Simulation summary

[PBEsol] BaSi4 (#139), lattice fixed to that of BaAl4: mean distance to the nearest neighbour = 2.701 Å, mean distance from the Si site to its first shell of neighbours = 2.599 Å
[PBEsol] TiSiC2 (#156) (remark: doubtful): mean electron effective mass = 0.26 electron masses
[HSE06@PBE] Cd2STe (#115), (001) plane strained biaxially by +0.75%: calculated band gap = 1.26 eV
[PBEsol] rock-salt HfC: density of states within about 0.2 eV of the Fermi level = 0.145 states/eV per atom, Drude plasma energy (mean over directions) = 3.564 eV, resistivity times mean free path, ρλ (mean over directions) = 26.77 10⁻¹⁶ Ω m²
[PBEsol] AlBN2 (P3m1): bulk modulus = 253 GPa
[PBEsol] α-Zr (P63/mmc), -1% biaxial strain in the (0001) plane: resistivity at 300 K = 52.2 μΩ cm [lab value: unstrained Zr (P63/mmc): resistivity 42.1 μΩ cm (polycrystal, 293 K, handbook value)]
[PBEsol] marcasite-type FeP2: bulk modulus = 201 GPa
[PBEsol] Ca3GeN (Pm-3m): bulk modulus = 60 GPa